Computed values

According to DFT (PBEsol), a sheet of WMoS4 (+1.5% biaxial strain in its plane) has an energy relative to the unstrained cell of 6.542 meV/atom and a mean in-plane stress, positive in tension of 2.538 N/m.
At the DFT (LDA) level, ordered W<sub>0.5</sub>Mo<sub>0.5</sub>SeTe in Cm (uniaxially strained by -2.4% along [010]) shows a theoretical band gap of 0.78 eV.
According to r2SCAN+rVV10, BiVS<sub>4</sub> in P-6m2 has a theoretical band gap of 0.00 eV.
According to PBE+D3(BJ), NbWZr<sub>2</sub>Se<sub>8</sub> in P3m1 (under 6 GPa pressure) has a theoretical band gap of 0.00 eV.
According to DFT (PBEsol), MnSn in P4/mmm has a density of states within about 0.2 eV of the Fermi level of 0.756 states/eV per atom, a mean Fermi velocity of 4.851 10⁵ m/s, a spin polarisation near the Fermi level of -24.83 % and a largest spin moment on one atom of 3.240 μB.
At the DFT (PBEsol) level, fcc Ir in Fm-3m shows a lattice constant a of 3.833 Å, a density of 22.66 g/cm³ and a mean distance to the nearest neighbour of 2.711 Å. Experiment gives it a = 3.839 Å (fcc, 298 K) and a density of 22.65 g/cm³ (native iridium).
At the rSCAN level, Pb<sub>2</sub>SnTiO<sub>6</sub> in P4mm ((001) plane strained biaxially by -4.5%) shows a theoretical smallest direct gap of 2.213 eV.
According to DFT (PBE), Ni2Si in I4/mmm (on the lattice of Pt2Si) has a density of states within about 0.2 eV of the Fermi level of 0.679 states/eV per atom, a mean Fermi velocity of 4.621 10⁵ m/s and a largest spin moment on one atom of 0.000 μB.
At the PBE+D3(BJ) level, NbW<sub>2</sub>MoS<sub>8</sub> in P3m1 ((0001) plane strained biaxially by +1%) shows an energy relative to the unstrained cell of 2.818 meV/atom and a mean in-plane stress, positive in tension of 2.717 GPa.
According to DFT (r2SCAN), ZB GaAs ((110) plane strained biaxially by +1.2%) has a volume of 23.3 Å³/atom. As measured, unstrained GaAs (F-43m) has a volume of 22.59 Å³/atom (diffraction).
According to DFT (LDA), ordered Ti<sub>0.5</sub>Zr<sub>0.5</sub>Ge in Cmmm (under 5 GPa pressure) has a density of states within about 0.2 eV of the Fermi level of 0.495 states/eV per atom.
According to EAM (force field), NiCu<sub>3</sub> in Cmmm (remark: doubtful: it relaxed to a cell whose proportions differ from the given one's by over 8%) has a volume of 12.2 Å³/atom.
At the DFT (PBEsol) level, Sc<sub>6</sub>InN<sub>7</sub> in R-3m ((0001) plane strained biaxially by +3%) shows a strain normal to the (0001) plane of -1.444 %.
According to DFT (PBE), tetragonal SrHfO<sub>3</sub> in I4/mcm (uniaxially strained by +1.5% along [100]) has a theoretical smallest direct gap of 4.027 eV. When SrHfO3 (Pnma) is measured, the band gap is 6.1 eV (film, spectroscopic ellipsometry).
According to SCAN, simple cubic Bi in Pm-3m has a volume of 33.6 Å³/atom. In the lab, Bi (R-3m) shows a volume of 34.99 Å³/atom (4 K, diffraction).
At the DFT (LDA) level, a sheet of ZrSe2 shows a mean in-plane Young's modulus of the sheet of 66.17 N/m.
According to AM05, Pd<sub>3</sub>Ag<sub>2</sub>Cu<sub>7</sub> in P-4m2 (remark: doubtful) has a density of states within about 0.4 eV of the Fermi level of 0.341 states/eV per atom.
According to DFT (PBE), RbI in Fm-3m (keeping the RbBr lattice) has a theoretical band gap of 4.21 eV. As measured, unstrained RbI (rocksalt, Fm-3m) has a band gap of 6.1 eV.
According to LDA+U, chalcopyrite LiInSe<sub>2</sub> has a theoretical band gap of 1.51 eV. When LiInSe2 (orthorhombic, Pna21) is measured, the band gap is 2.86 eV (direct).
According to DFT (PBEsol), ordered Hf<sub>0.5</sub>Ti<sub>0.5</sub>GeSi in C2 has a volume of 15.6 Å³/atom.
At the DFT (PBEsol) level, CaMg<sub>2</sub>Bi<sub>2</sub> in P-3m1 (uniaxially strained by +1.5% along [0001]) shows a volume of 29.7 Å³/atom. Experimentally, unstrained CaMg2Bi2 (P-3m1) has a volume of 29.57 Å³/atom (173 K, diffraction).
At the DFT (r2SCAN) level, PdPt2Ni3Si6 in P4mm shows a theoretical band gap of 0.00 eV.
At the DFT (PBEsol) level, Fe<sub>3</sub>CoPd<sub>4</sub>Ni<sub>4</sub> in Pmm2 ((001) plane strained biaxially by +1.6%) shows a net magnetic moment of 1.20 μB/atom.
At the DFT (PBEsol) level, cubic SrCaFeNbO6 in No. 216 shows a formation energy of -2.62 eV/atom.
At the AM05 level, L12 InPt<sub>3</sub> in Pm-3m shows a density of states within about 0.2 eV of the Fermi level of 0.744 states/eV per atom and a mean Fermi velocity of 3.967 10⁵ m/s.
According to revTPSS, ZrGe in Pnma has a density of states within about 0.2 eV of the Fermi level of 0.222 states/eV per atom.
At the PET-OMat-S (machine-learned potential) level, HfWO<sub>5</sub> in Amm2 shows a volume of 14.6 Å³/atom.
According to RPBE, NbPtNi in Imm2 has a density of states within about 0.2 eV of the Fermi level of 0.742 states/eV per atom and a mean Fermi velocity of 4.227 10⁵ m/s.
At the PW91 level, Li<sub>2</sub>CaGeO<sub>4</sub> in I-42m (-1.5% biaxial strain in (001), no Poisson relaxation) (remark: doubtful) shows a hole mass (harmonic mean over directions) of 1.817 m_e.
According to DFT (r2SCAN), SnGeSi8 in R3m (remark: doubtful: it includes the strain energy of another functional's geometry) has a formation energy of 0.08 eV/atom.
According to WC, ordered Ga<sub>0.75</sub>Al<sub>0.25</sub>P in Cm has a hole mass (harmonic mean over directions) of 0.272 m_e.
At the DFT (PBEsol) level, HfNi<sub>6</sub>Ge<sub>3</sub>Si<sub>3</sub> in P-6m2 ((0001) plane strained biaxially by -2.25%) shows a lattice constant a of 4.854 Å, a lattice constant c of 7.760 Å, a density of 8.732 g/cm³, a mean distance to the nearest neighbour of 2.411 Å, a shortest distance from Si to its first shell of neighbours of 2.370 Å and a longest distance from Si to its first shell of neighbours of 2.656 Å.